Calculations on Li₅BiO₅ (lithium bismuth oxide) (space group C2/m, no. 12) with DFT-LDA yield a calculated minimum vertical band gap of 1.618 eV.

With HSE, we obtain for K₂SrZn₂Se₃S (space group P1̄, no. 2) a calculated VBM–CBM gap of 2.82 eV.

Calculations on Zr₂RuPt₃Si₄ (zirconium ruthenium platinum silicide) (space group P4̄m2, no. 115) with HSE yield a near-Fermi-level density of states (DOS, window half-width ≈ 0.2 eV) of 0.253 states/eV per atom.

With HSE, we obtain for L21 TaCo₂Al a net magnetization of 0.50 Bohr magnetons per atom. Experimentally, it has a saturation moment per atom of 0.375 μB (L2_1).

With GGA-PBEsol, we obtain for Zn₂Sb₂O₇ (space group C2/m, no. 12) (uniaxial strain ∥ [001]: +2.4%, transverse dimensions constant) a mh* (harmonic average over directions) of 2.752 m_0, a ΔE vs. the undeformed cell of 1.495 meV atom⁻¹ and a σ (uniaxial, tension positive) of 1.732 GPa.

With r²SCAN, we obtain for LaYAl2O6 (space group Imm2) (remark: doubtful) a mh* (harmonic average over directions) of 1.065 m_0.

With GGA-PBEsol, we obtain for CuPtNi₂Al₂ intermetallic (space group Amm2, no. 38) (+0.8% [001] uniaxial strain) a V/N of 12.4 Å³/atom.

Calculations on MgNiSn2O6 (space group R3) with r2SCAN+rVV10 (remark: doubtful) yield a mh* (harmonic average over directions) of 2.199 m_0.

With PBEsol+SOC, we obtain for CaAuBi intermetallic (space group P6₃/mmc, no. 194) a calculated VBM–CBM gap of 0.00 eV.

With TM, we obtain for Sr2Pd3CuBi4 (space group P-4m2) a near-Fermi-level density of states (DOS, window half-width ≈ 0.2 eV) of 0.456 states/eV per atom.

Calculations on Sn₂Ge₃Se₅ (space group Immm, no. 71) (+1.5% (001) biaxial strain) with HSE yield a calculated VBM–CBM gap of 0.00 eV. As measured, Sn0.40Ge0.60Se (Pnma) has a band gap of 1.05 eV (nanostructure, diffuse reflectance).

With r²SCAN, we obtain for Ti2InN (space group P63/mmc) (+1.6% biaxial strain in the (10-10) plane) a near-Fermi-level density of states (DOS, window half-width ≈ 0.2 eV) of 0.533 states/eV per atom, a ΔE vs. the undeformed cell of 6.622 meV atom⁻¹ and an avg. in-plane stress (+ = tension) of 4.768 GPa.

Calculations on Ti₂TaNbCo₄Al₄ (space group Cm, no. 8) ((001) biaxial strain, ε∥ = +3%, ε⊥ = 0) with optB88-vdW yield a near-Fermi-level density of states (DOS, window half-width ≈ 0.4 eV) of 0.817 states/eV per atom.

Calculations on C₇H₄Br₂O (space group P2₁/m, no. 11) (+3% (010) biaxial strain) with r2SCAN+D3(BJ) yield a mh* (harmonic average over directions) of 1.398 m_0, a ΔE vs. the undeformed cell of 1.792 meV atom⁻¹ and an avg. in-plane stress (+ = tension) of 0.676 GPa.

Calculations on SrAg2GeS4 (space group Pmn21) (+3% biaxial strain in the (100) plane) with HSE yield a V/N of 25.4 Å³/atom.

Calculations on HfPd₆Al intermetallic (space group Amm2, no. 38) with GGA-PBEsol yield a V/N of 14.9 Å³/atom.

Calculations on 1T-NbTe2 (space group P-3m1) (-2.4% uniaxial strain along [11-20], other dimensions held) with r2SCAN+D3(BJ) yield a near-Fermi-level density of states (DOS, window half-width ≈ 0.2 eV) of 0.612 states/eV per atom, a mean Fermi speed of 4.736 10⁵ m/s, a ΔE vs. the undeformed cell of 5.406 meV atom⁻¹ and a σ (uniaxial, tension positive) of -2.777 GPa.

With WC, we obtain for SrMgNi₄Sn₂ intermetallic (space group R3̄m, no. 166) a near-Fermi-level density of states (DOS, window half-width ≈ 0.2 eV) of 0.622 states/eV per atom.

With GGA-PBEsol, we obtain for Sn₃Pb₂Si₃ (tin lead silicide) (space group P3m1, no. 156) (P = 2 GPa) a V/N of 28.9 Å³/atom.

Calculations on V₆WPd intermetallic (space group Fmmm, no. 69) with MACE-MPA-0 (machine-learned potential) yield a V/N of 13.9 Å³/atom.

With GGA-PBEsol, we obtain for VPt₂Al₄ intermetallic (space group R3̄m, no. 166) (+1% [11̄00] uniaxial strain) (remark: not the ground state) a V/N of 15.4 Å³/atom.

Calculations on BaLaPd₂P₂ (barium lanthanum palladium phosphide) (space group P3̄m1, no. 164) (-2.4% (0001) biaxial strain) with r²SCAN yield a unit-cell edge length a of 4.141 angstrom, a lattice constant c of 8.910 angstrom, a mass per unit volume of 6.915 g/cc, an average nearest-neighbor distance of 2.675 angstrom, a distance from barium to the closest atom in its first coordination shell of 3.352 angstrom and a maximum first-shell bond length around barium of 3.410 angstrom.

With SevenNet-l3i5 (machine-learned potential), we obtain for VSi₂C₃ (space group Cmc2₁, no. 36) (Cmc21-type order, 33% pairs of dissimilar atoms) a V/N of 10.6 Å³/atom.

Calculations on Mg₂Hg₆S₅Se₃ (space group P3m1, no. 156) with DFT-LDA (remark: doubtful: it includes the strain energy of another functional's geometry) yield a formation energy from the elements of -0.53 eV per atom.

Calculations on L12 Fe₃Ga with r²SCAN yield a V/N of 12.1 Å³/atom. In the lab, Fe3Ga (Pm-3m) shows a volume of 12.67 Å³/atom (diffraction).

Calculations on Nb3In (space group P63/mmc) with MACE-MPA-0 (machine-learned potential) yield a V/N of 19.0 Å³/atom. In experiments on Nb3In (Pm-3n), the volume is 18.64 Å³/atom (diffraction).

Calculations on FeB2 (space group P6/mmm) with MACE-MPA-0 (machine-learned potential) yield a second-order elastic constant C11 of 488.5 GPa, a second-order elastic constant C12 of 248.9 GPa, a second-order elastic constant C13 of 183.8 GPa, a second-order elastic constant C33 of 226.2 GPa and a second-order elastic constant C44 of -24.68 GPa.

With r²SCAN, we obtain for W₄CoP (tungsten cobalt phosphide) (space group P4/mcc, no. 124) a V/N of 13.9 Å³/atom.

With r²SCAN, we obtain for Pt₆Mn₅Al intermetallic (space group C2/m, no. 12) (remark: not the ground state) a near-Fermi-level density of states (DOS, window half-width ≈ 0.4 eV) of 0.457 states/eV per atom, a spin polarization around the Fermi energy of -17.09 % and a maximum spin magnetic moment on a single atom of 4.107 μ_B.

Calculations on SnPbGe4Si10 (space group Amm2) (+1.5% biaxial strain in the (010) plane, other dimensions held) with GFN1-xTB (tight binding) yield a ΔE vs. the undeformed cell of 5.579 meV atom⁻¹ and an avg. in-plane stress (+ = tension) of 2.379 GPa.

With PBEsol+SOC, we obtain for Ti₂ReIr₂CoAl₂ (space group P4̄m2, no. 115) a near-Fermi-level density of states (DOS, window half-width ≈ 0.2 eV) of 0.314 states/eV per atom, a maximum spin magnetic moment on a single atom of 0.183 μ_B and a magnitude of the largest atomic orbital magnetic moment of 0.004 μ_B.

With r²SCAN, we obtain for AgGe (space group P6/mmm) a formation energy from the elements of 0.45 eV per atom.